DFT results

half-Heusler HfPdSn (F-43m) by revPBE+D3 => E_form -0.67 eV atom⁻¹
D019 YAl3 (P63/mmc) by vdW-DF2 => E_form -0.46 eV atom⁻¹; vs lab value: formation enthalpy -185.6 kJ/mol, or -0.4809 eV/atom (Calvet calorimetry)